Calculated properties

When a neutral vacant lithium site (Va_Li) in Nowotny–Juza LiPZn (cell size N_atoms = 24) is calculated with DFT (r2SCAN), the mean outward shift of the defect site's first shell of neighbours is -0.014 Å and the largest shift of a host atom is 0.061 Å.

We ran MACE-MPA-0 (machine-learned potential) on a substitutional sulfur impurity at the tellurium site (S_Te) (site 2 of 4) in ordered W0.25Mo0.75SeTe (P3m1, no. 156) (1 out of 12) (remark: doubtful: it includes the strain energy of another functional's geometry) and found that its substitution energy is -0.74 eV.

We ran PBE+D3(BJ) on ordered Al0.25In0.5Ga0.25Te0.25Se0.75 (Cm, no. 8) and found that its hole mass (harmonic mean over directions) is 0.210 m_e, its shear modulus (Hill average) is 16.55 GPa, its Young's modulus (Hill average) is 41.36 GPa, its highest zone-centre vibration of the computed cell is 352.6 cm⁻¹ and its energy of mixing from In3GaTeSe3 and Al3GaTeSe3 in the Cm structure is 12.04 meV/atom.

When a substitutional chlorine impurity at the oxygen site (Cl_O) (next to 2 Ge and 1 Sn) in ordered Sn0.5Ge0.5O2 (Cmmm, no. 65) (1 out of 16) is calculated with DFT-PBEsol, the lattice constant a is 6.456 Å, the lattice constant b is 6.858 Å, the lattice constant c is 3.139 Å, the mean distance from the doped site to its 3 nearest neighbours is 2.420 Å and the change in volume per atom is 7.280 %.

We ran DFT-PBEsol on a neutral Al-on-Y antisite in LaYAl2O6 (R32) (40-atom cell) and found that its mean outward shift of the defect site's first shell of neighbours is -0.404 Å and its largest shift of a host atom is 0.404 Å.

We ran DFT (r2SCAN) on Mg2Cd2ZnHg3Te8 (Cm) and found that its density is 5.976 g/cm³, its mean distance to the nearest neighbour is 2.768 Å, its lattice constant a is 12.93 Å, its lattice constant b is 9.184 Å, its lattice constant c is 9.178 Å and its β of the conventional cell is 90.03 °.

When GeSiW (I4mm, no. 107) is calculated with DFT-PBEsol, the volume is 14.1 Å³ per atom.

We ran DFT-PBE on Co3Fe4Pt (P4/mmm, no. 123) and found that its calculated band gap is 0.00 eV.

When PbSnSSe (P3m1) is calculated with PET-OMAD-S (machine-learned potential), the lowest optical phonon at the zone centre (negative if imaginary) is 37.42 cm⁻¹.

We ran MACE-MPA-0+D3(BJ) (machine-learned potential) on SSb2SeTe (P21/m, no. 11) and found that its volume is 27.7 Å³ per atom.

When a (001)-oriented surface of monoclinic Ag2CO3 (4.9 Å thick film) is calculated with DFT-PBEsol, the surface energy is 0.40 J/m².

When CuNa2S4Ti (P-6m2, no. 187) is calculated with DFT-PBEsol, the lattice constant a is 4.002 Å and the lattice constant c is 11.72 Å.

We ran DFT-PBEsol on BaSn (Cmcm, no. 63) (remark: doubtful: it includes the strain energy of another functional's geometry) and found that its formation energy is -0.73 eV per atom.

We ran PBE+D3 on a sheet of epsilon-InSe (P-6m2) (2 layers) and found that its ionization potential is 5.63 eV.

We ran PET-OMAD-S (machine-learned potential) on ordered Hf0.5Ti0.5N (P4/nmm, no. 129) and found that its lowest optical phonon at the zone centre (negative if imaginary) is 110.8 cm⁻¹.

When a substitutional arsenic impurity at the silicon site (As_Si) in CaF2-type CoSi2 (1 out of 16) is calculated with DFT (LDA) (remark: doubtful: it includes the strain energy of another functional's geometry), the substitution energy is 0.94 eV.

When LiMgF3 (Cmcm) is calculated with DFT-PBEsol, the volume is 9.8 Å³ per atom.

We ran DFT-PBEsol on GeO6SiSn (P1, no. 1) (remark: doubtful) and found that its hole mass (harmonic mean over directions) is 3.875 m_e.

When a sheet of Hf3TeSe2S3 is calculated with DFT-PBEsol, the formation energy is -1.36 eV per atom.

When AgGeTi (P-62m, no. 189) is calculated with DFT-PBE, the lattice constant a is 6.738 Å, the lattice constant c is 3.902 Å, the density is 7.414 g/cm³, the mean distance to the nearest neighbour is 2.630 Å and the shortest distance between two atoms is 2.546 Å.

We ran DFT-PBE on ordered PtGe0.5Si0.5 (P21/m, no. 11) and found that its formation energy is -0.57 eV per atom.

We ran DFT-PBE on a neutral vacant selenium site (Va_Se) (next to 4 Cd) in ordered Mg0.375Cd0.625Se0.25Te0.75 (R3m, no. 160) (cell size N_atoms = 48) and found that its calculated widest gap near the Fermi level is 1.137 eV and its calculated gap between filled and empty levels is 1.137 eV.

When a substitutional hafnium impurity at the niobium site (Hf_Nb) (3-fold site) in N3NbTa2 (P3, no. 143) (1 out of 6) is calculated with MACE-MPA-0 (machine-learned potential), the substitution energy is -1.12 eV.

When a substitutional sulfur impurity at the chlorine site (S_Cl) in Cd2ClP (R3m, no. 160) (+2.4% biaxial strain in the (0001) plane (indexed on the ordered cell), 1 in 7) is calculated with PBE+D3, the substitution energy is 0.13 eV.

When a substitutional phosphorus impurity at the selenium site (P_Se) (site 1 of 4) in ordered In0.75Ga0.25Se (P3m1, no. 156) (1 out of 16) is calculated with PBE+D3(BJ), the lattice constant a is 3.988 Å, the lattice constant c is 16.13 Å, the mean distance from the doped site to its 3 nearest neighbours is 2.505 Å and the change in volume per atom is -1.087 %.

When a thin film exposing the (010) face of HfO2 (about 8 Å thick, with tungsten in place of the outermost hafnium) is calculated with DFT (r2SCAN), the electron affinity is 3.74 eV.

We ran DFT (LDA) on a (100)-oriented surface of PtRu3 (Imm2, no. 44) (8.1 Å thick film) (remark: doubtful: it includes the strain energy of another functional's geometry) and found that its surface energy is 3.68 J/m².

When a (010)-oriented surface of AlAs2In2P (Cm, no. 8) (4.2 Å thick film) is calculated with DFT (r2SCAN), the ionization potential is 5.63 eV.

When orthorhombic perovskite BaCeO3 (Pnma, no. 62) is calculated with hybrid DFT (HSE06), the calculated band gap is 4.15 eV. Measurements on it find an optical gap of 4.1 eV (at an unstated temperature, by optical absorption spectroscopy).

We ran DFT (LDA) on a substitutional copper impurity at the nickel site (Cu_Ni) in NiSi2 (Fm-3m, no. 225) (dopant: Cu, 12.5%) and found that its density of states within about 0.4 eV of the Fermi level is 0.299 states/eV per atom.

We ran DFT-PBEsol on Al2AsInP2 (Imm2, no. 44) and found that its lattice constant a is 3.997 Å, its lattice constant b is 12.04 Å and its lattice constant c is 5.668 Å.

When NTi (P-6m2, no. 187) is calculated with DFT-PBEsol, the lattice constant a is 2.871 Å, the lattice constant c is 2.675 Å, the density is 5.382 g/cm³, the mean distance to the nearest neighbour is 2.130 Å and the mean distance from Ti to its 6 nearest neighbours is 2.130 Å. Measurements on NTi (cubic, Fm-3m) find a density of 5.44 g/cm³ (theoretical (X-ray) density).